Simulation summary

According to PBEsol, B1 LiF (remark: without LO-TO splitting) has a top zone-centre optical mode of 315 cm-1. Experiment gives it a highest zone-centre phonon of 305.2 cm⁻¹.
At the PBEsol level, tetragonal Al (I4/mmm, tetragonal) shows a C33 of 111.9 GPa, a C44 of 38.68 GPa, a frequency of the highest optical mode at Γ in the computed cell of 320.2 cm-1, a ν (Hill average) of 0.328, a polycrystalline longitudinal elastic wave velocity vl of 6.720 km/s and a S-wave velocity of the polycrystalline material of 3.401 km/s. As measured, Al (Fm-3m) has a Poisson's ratio of 0.34 (bulk) and a transverse speed of sound of 3.04 km/s (polycrystal, 295 K). As measured, Al (phase not stated) has a longitudinal speed of sound of 6.42 km/s (298 K, orientation average).
According to PET-OMAD-S (machine-learned potential), trigonal Hg₂CdCa₃ (P3̄m1, trigonal) has a S-wave velocity of the polycrystalline material of 1.758 km/s and a Debye characteristic temperature from elastic data of 196.5 K.
According to PBEsol, cubic HgY (Pm3̄m, cubic) (remark: without LO-TO splitting) has a top zone-centre optical mode of 102 cm-1.